hybrid DFT (HSE06) run on TaKO3 in Amm2 finished: computed band gap = 3.55 eV [expt.: TaKO3 (Pm-3m): band gap 3.5 eV (powder, diffuse reflectance)]
hybrid DFT (HSE06) run on cubic HfPbO3 finished: computed band gap = 3.49 eV [expt.: HfPbO3 (perovskite, Pbam): band gap 3.4 eV (optical measurement)]
DFT (PBE) run on Mg3Pd2 in P-3m1, in the Pd2In3 lattice finished: computed band gap = 0.00 eV
LAK run on ZnMg7O8 in P2/m, under 3 GPa finished: computed band gap = 4.79 eV
PBE+D3(BJ) run on SiPBr in Ima2, +1% uniaxial strain along [001] finished: computed band gap = 0.96 eV
HSE06@PBE run on PtZrS2Se2, 2D slab finished: computed band gap = 1.25 eV
GW (G0W0 from PBE) run on Zn2BeSSe2 in P3m1 finished: computed band gap = 3.03 eV
HSE06@PBE run on CdZnGeSiO6 in R3, +3% [0001] uniaxial strain, lateral dimensions fixed finished: computed band gap = 3.98 eV
DFT (PBE) run on TiPbSc2O6 in P4/mmm finished: computed band gap = 0.30 eV
HSE06@PBE run on SnZrPb2O6 in R3m, under 7.5 GPa finished: computed band gap = 4.03 eV
GW (G0W0 from PBE) run on Al2InAs3 in P3m1, +1.6% uniaxial strain parallel to [0001] finished: computed band gap = 1.18 eV
rev-vdW-DF2 run on Ta4GeAlC2 in P-6m2 finished: computed band gap = 0.00 eV
PBE0@PBE run on Mg3ZnTe4 in P-43m, +2% biaxial strain in the (111) plane, other dimensions held finished: computed band gap = 3.06 eV
DFT (PBE) run on K4PtNiH4 in P4/mmm finished: computed band gap = 0.20 eV
LAK run on TiHfPbSrO6 in I-4, (100) plane strained biaxially by +2% finished: computed band gap = 3.12 eV
WC run on AlCuPt in Imm2 finished: computed band gap = 0.00 eV
DFT (PBEsol) run on TiHfSi2O8 in I-4m2, in the HfSnSi2O8 lattice finished: computed band gap = 2.42 eV
hybrid DFT (HSE06) run on beta-InSe in P63/mmc finished: computed band gap = 0.97 eV [expt.: band gap 1.28 eV]
PBE0 run on Y3Sc4AlN8 in Pm finished: computed band gap = 2.00 eV
r2SCAN+D3(BJ) run on CuSnO2 in P4/nmm finished: computed band gap = 0.00 eV
DFT (LDA) run on CaHgSnSe3 in P-6, on the lattice of CaHgGeSe3 finished: computed band gap = 0.21 eV
HSE06@PBE run on Zr3GeO8 in Immm finished: computed band gap = 3.84 eV
DFT (r2SCAN) run on O'3-NaNiO2 in C2/m, -1.2% biaxial strain in the (001) plane (remark: doubtful: the gap is so narrow that the bands may be crossed or inverted) finished: computed band gap = 0.11 eV
HSE06@PBE run on Ag2TaAsO6 in R-3 finished: computed band gap = 3.07 eV